DFT results

When Tl2Hg2ZnS4 (C2/c) is calculated with r2SCAN+rVV10, the volume is 24.3 Å³ per atom.

We ran r2SCAN+rVV10 on Ge₅Te₆Cl₈ (P-3) and found that its volume is 31.8 Å³ per atom.

We ran r2SCAN meta-GGA on Ni4SiB (Pnma) and found that its volume is 9.7 Å³ per atom.

When NiIrSi (F-43m) is calculated with r2SCAN meta-GGA, the volume is 13.4 Å³ per atom.

When WO3 (R-3c) is calculated with r2SCAN meta-GGA, the volume is 13.1 Å³ per atom. Experimentally, WO3 (P21/c) has a volume of 13.24 Å³/atom (diffraction).

When Tl₄AgGaTe₄ (C2) is calculated with r2SCAN meta-GGA, the volume is 34.0 Å³ per atom.

When Y4CON2 (R-3m) is calculated with DFT (PBEsol), the volume is 14.6 Å³ per atom.

We ran r2SCAN meta-GGA on Cd₅GeAs₂S₄ (P-4m2) and found that its volume is 25.4 Å³ per atom.

When Li₃Mn₅Ni₅Ge₅ (Pmmn) is calculated with r2SCAN meta-GGA, the volume is 13.4 Å³ per atom.

We ran DFT (PBEsol) on B4CN2 (I41/amd) and found that its volume is 6.3 Å³ per atom.

When K₂BaBi₂ (R-3m) is calculated with HSE06+D3, the volume is 36.8 Å³ per atom.

We ran r2SCANh on TiPtSi (F-43m) and found that its volume is 16.7 Å³ per atom.

We ran PBE0 on BaMg(TeO3)2 (Pnma) and found that its volume is 18.7 Å³ per atom.

When MgGaAl₄ (Cmcm) is calculated with optB86b-vdW, the volume is 17.5 Å³ per atom.

We ran r2SCAN meta-GGA on PbTeO4 (P21/c) and found that its volume is 14.5 Å³ per atom.

When D023 MgAg3 (I4/mmm) is calculated with r2SCAN meta-GGA, the volume is 17.4 Å³ per atom. Measurements on MgAg3 (Pm-3m) find a volume of 17.34 Å³/atom (diffraction).

We ran r2SCAN meta-GGA on ordered Ba₀.₂Ca₀.₈Se (R-3m) and found that its volume is 28.1 Å³ per atom.

We ran r2SCAN meta-GGA on AuO (I4₁/a) and found that its volume is 14.3 Å³ per atom.

We ran r2SCAN meta-GGA on BiHgZnBF₄ (C2) and found that its volume is 22.2 Å³ per atom.

We ran r2SCAN meta-GGA on TiIn₃ (I4/mmm) and found that its volume is 21.0 Å³ per atom.

When TiTaO4 (Pc) is calculated with r2SCAN+U, the volume is 11.3 Å³ per atom.

We ran r2SCAN meta-GGA on Sr₂Ir₃Sb (R-3m) and found that its volume is 20.4 Å³ per atom.

We ran r2SCAN meta-GGA on HfZr₂TiPt₄ (Pm) and found that its volume is 18.3 Å³ per atom.

We ran r2SCAN+U on RbCrVO₃F₃ (P3) and found that its volume is 15.5 Å³ per atom.

When MgGe (Cmcm) is calculated with r2SCAN meta-GGA, the volume is 22.7 Å³ per atom.

We ran r2SCAN+rVV10 on PtSb₂Te₅ (R-3m) and found that its volume is 30.2 Å³ per atom.

When ScZrN₂ (R-3m) is calculated with r2SCAN meta-GGA, the volume is 11.7 Å³ per atom.

When WMoS4 (P-6m2) is calculated with r2SCAN+rVV10, the volume is 18.1 Å³ per atom.

When RbK₂Bi₃S₆ (P-3m1) is calculated with r2SCAN+rVV10, the volume is 27.3 Å³ per atom.

When BaSr₅Zn₆(CN₂)₁₂ (C222) is calculated with HSEsol, the volume is 12.7 Å³ per atom.

When triclinic perovskite BiNiO₃ is calculated with r2SCAN+U, the volume is 11.8 Å³ per atom.

We ran r2SCAN+rVV10 on CoWTe₄ (P6₃/mmc) and found that its volume is 24.4 Å³ per atom.